PBE0 predicts that AuLuSrSTe2 (Cmcm, no. 63) has a calculated minimum vertical band gap of 2.190 eV. hybrid DFT (HSE06) gives CdBeSeTe (Pmm2, no. 25) (+1.5% uniaxial strain parallel to [001]) a calculated minimum vertical band gap of 1.779 eV. DFT (PBEsol) predicts that CsYTe2 (P63/mmc) (on the lattice of CsLaTe2) has a calculated minimum vertical band gap of 1.975 eV. DD-r²SCANH gives HgMg3S4 (P-43m, no. 215) (-1.5% uniaxial strain parallel to [001]) a calculated minimum vertical band gap of 3.514 eV. CAM-B3LYP gives InBiPb2S5 (Cmc21, no. 36) a calculated minimum vertical band gap of 5.309 eV. hybrid DFT (HSE06) predicts that CdInSbSe (R3m) (on the lattice of CdGaSbSe) has a calculated minimum vertical band gap of 0.536 eV. hybrid DFT (HSE06) predicts that GeC (P42/mnm) has a calculated minimum vertical band gap of 3.241 eV. hybrid DFT (HSE06) predicts that CaMgSi (Pnma) has a calculated minimum vertical band gap of 0.356 eV. Experimentally, CaMgSi (Pnma) has a band gap of 0.26 eV (photoemission). r²SCANh predicts that LuCaNaH6 (P-6, no. 174) ((0001) biaxial strain, ε = -1%) has a calculated minimum vertical band gap of 4.803 eV. evGW@r²SCAN predicts that Zn2MgO3 (I4/mmm, no. 139) (under an applied pressure of 4.5 GPa) (remark: doubtful: differences from other cells or methods may come from unequal k-meshes, smearings or other settings) has a calculated minimum vertical band gap of 5.593 eV. In experiments on Zn2MgO3 (alloy, P63mc), the band gap is 3.99 eV (film, optical transmission). DFT (r2SCAN) gives AlGa3PAs3 (R3m, no. 160) (under an applied pressure of 6 GPa) a calculated minimum vertical band gap of 1.734 eV. hybrid DFT (HSE06) gives Ca8N2Sb2TeSe (Amm2, no. 38) a calculated minimum vertical band gap of 1.882 eV. HSE06+D3(BJ) predicts that CdI2-type SnSe2 has a calculated minimum vertical band gap of 1.861 eV. When it is measured, the smallest direct gap is 1.97 eV (CdI2 type, single crystal, 77 K, allowed direct transitions, optical absorption edge). hybrid DFT (HSE06) predicts that AgK2RbO2 (I4/mmm, no. 139) has a calculated minimum vertical band gap of 2.856 eV and a harmonic average of the effective mass of holes over crystal directions of 2.188 m0. MS0 gives FeAsTe (P21/c) a calculated minimum vertical band gap of 1.077 eV. r²SCAN+SOC gives monoclinic TaInO4 a calculated minimum vertical band gap of 4.441 eV. mBEEF predicts that Au2ScLuO6 (P2/m, no. 10) ((100) biaxial strain, ε = +1.5%) has a calculated minimum vertical band gap of 0.707 eV. r²SCAN+D4 predicts that SbAsN6 (R3, no. 146) has a calculated minimum vertical band gap of 1.194 eV. hybrid DFT (HSE06) predicts that TcLiRb2O4 (I-4, no. 82) has a calculated minimum vertical band gap of 2.066 eV. DD-RSH-CAM gives anatase TiO2 (+1% uniaxial strain parallel to [110]) a calculated minimum vertical band gap of 4.824 eV. Experiment gives unstrained TiO2 (anatase, I41/amd) a smallest direct gap of 3.5 eV. hybrid DFT (HSE06) predicts that LuAuOSe (Cmme) has a calculated minimum vertical band gap of 1.092 eV. r²SCAN+SOC predicts that Sr2SnO2SeS (Cm) (+0.5% biaxial strain in the (100) plane) has a calculated minimum vertical band gap of 2.587 eV. hybrid DFT (HSE06) predicts that ZrHf3S8 (P2/m, no. 10) has a calculated minimum vertical band gap of 1.304 eV. hybrid DFT (HSE06) gives Al2InPAs2 (P3m1, no. 156) a calculated minimum vertical band gap of 1.771 eV. hybrid DFT (HSE06) gives HgCd4S4Te (Imm2, no. 44) ((001) biaxial strain, ε = +1%) a calculated minimum vertical band gap of 1.138 eV, an elastic strain energy of 0.815 meV/atom and an avg. in-plane stress (+ = tension) of 0.475 GPa. RS-DDH gives Sr5MgO6 (C2/m) (+1% biaxial strain in the (100) plane) a calculated minimum vertical band gap of 5.893 eV. rMGGAC gives CdSiPBi (I212121, no. 24) a calculated minimum vertical band gap of 0.538 eV. hybrid DFT (HSE06) gives Sc2In3AlN6 (C2/m) a calculated minimum vertical band gap of 3.397 eV. HSE06+D3(BJ) predicts that AgI (Cmme, no. 67) has a calculated minimum vertical band gap of 3.547 eV. In the lab, AgI (wurtzite, P63mc) shows a band gap of 2.8 eV (300 K). HSEsol gives BaCaBi2O4I2 (Amm2) (+3% biaxial strain in the (001) plane, other dimensions held) a calculated minimum vertical band gap of 3.864 eV. M05 predicts that Ga3AlN3P (R3m) (+1% biaxial strain in the (0001) plane) has a calculated minimum vertical band gap of 1.768 eV. DD-RSH-CAM predicts that PdSeO4 (C2/c, no. 15) (+1.2% uniaxial strain parallel to [100]) has a calculated minimum vertical band gap of 5.710 eV.